First-principles data

compound & symmetry & system & functional & remark & result & measured \\
\hline
La$_{3}$Au$_{2}$ & P4/mbm & - & HSE06 & - & lowest optical phonon at the zone centre (negative if imaginary) 11.88 cm⁻¹ & - \\
Tl$_{2}$VCl$_{5}$Br & I4mm & - & MS-B86bl & doubtful: it includes the strain energy of another functional's geometry & energy of formation -1.0 eV per atom & - \\
TiAl$_{7}$ & Fm-3m & (001) plane strained biaxially by +2%, remaining dimensions unchanged & EAM (force field) & - & energy relative to the unstrained cell 8.579 meV/atom; mean in-plane stress, positive in tension 3.904 GPa & - \\
Sn2AlTaO6 & R-3 & on the lattice of Ge2AlTaO6 & r2SCAN+rVV10 & - & mean distance to the nearest neighbour 1.938 Å; mean distance from the Sn site to its 3 nearest neighbours 2.115 Å & - \\
PbSnTe$_{2}$ & P-1 & C2/m atomic arrangement & rev-vdW-DF2 & - & density 7.335 g/cm³; mean distance to the nearest neighbour 2.991 Å & - \\
C12H36Cl12O6S6Tc3 & P-1 & at 3 GPa & rVV10 & - & volume 11 Å³ per atom & - \\
kotulskite (PdTe) & P63/mmc & +2.25% shear strain between [0001] and [1-100] & PBEsol & - & density of states within about 0.2 eV of the Fermi level 0.493 states/eV per atom; mean Fermi velocity 6.033 10⁵ m/s; energy relative to the unstrained cell 0.689 meV/atom; shear stress 0.472 GPa & - \\
In$_{2}$PAs & Pm & - & r2SCAN & - & computed smallest direct gap 0.518 eV & - \\
CuHfNS & R-3m & - & HSE06 & - & computed band gap 1.8 eV & - \\
RhNiAl & P3m1 & - & PET-OMat-S (machine-learned potential) & - & lowest optical phonon at the zone centre (negative if imaginary) 68.85 cm⁻¹ & - \\
C$_{2}$Cl$_{4}$N$_{3}$P & Cmcm & (010) plane strained biaxially by +1.5%, remaining dimensions unchanged & rVV10 & - & computed band gap 3.5 eV & - \\
EuAg$_{2}$Si$_{2}$ & I4/mmm & biaxial ε$_{∥}$ = -1.6%, (110) plane & PBEsol & - & computed band gap 0.0 eV & - \\
Zr$_{3}$Pt$_{2}$NiGe$_{3}$ & P3m1 & biaxial ε$_{∥}$ = +1%, (11-20) plane & HSE06 & - & volume 19 Å³ per atom & - \\
BaCF & C2/m & - & HSE06 & - & computed band gap 4.7 eV & - \\
CrIr$_{3}$Rh$_{2}$ & Amm2 & - & r2SCAN & - & computed band gap 0.0 eV & - \\
Li4Sr4Bi3Sb & I4mm & - & PBEsol & doubtful & mean electron mass 0.15 electron masses & - \\
Se$_{3}$Te$_{2}$ & Cc & - & rev-vdW-DF2 & - & hole mass (harmonic mean over directions) 0.830 m_e & - \\
B2 CoFe & Pm-3m & +1.6% uniaxial strain along [001], other dimensions held & PBEsol & - & mean distance to the nearest neighbour 2.437 Å; shortest distance from Co to its first shell of neighbours 2.437 Å; longest distance from Co to its first shell of neighbours 2.437 Å & - \\
Ag$_{2}$ZrWO$_{6}$ & R3 & - & PBEsol & - & mean electron mass 1.07 electron masses & - \\
MnInF6 & R-3m & - & PBEsol+SOC & - & computed band gap 0.0 eV & - \\
GeSe2 & P41212 & +1.5% shear strain between [100] and [001] & r2SCAN & - & onset of strong absorption (10 per μm) 2.130 eV; reflectance at 589 nm 34.14 %; refractive index at 589 nm 3.769; extinction coefficient at 589 nm 0.384; refractive index at 193 nm 2.007; extinction coefficient at 193 nm 1.792 & unstrained GeSe2 (phase not stated): refractive index = 3.32 (at 589 nm, greatest principal value) \\
Ba$_{2}$MnSeO$_{6}$ & P4/mmm & - & MACE-MPA-0 (machine-learned potential) & not the ground state & volume 14 Å³ per atom & - \\
Pb$_{3}$Sn$_{2}$CdS$_{6}$ & C2/m & - & PBEsol0 & - & computed smallest direct gap 0.979 eV & - \\
TiC & P6$_{3}$/mmc & external pressure of 6 GPa & SCAN & - & volume 10 Å³ per atom & TiC (Fm-3m) at ambient pressure: volume = 10.13 Å³/atom (diffraction) \\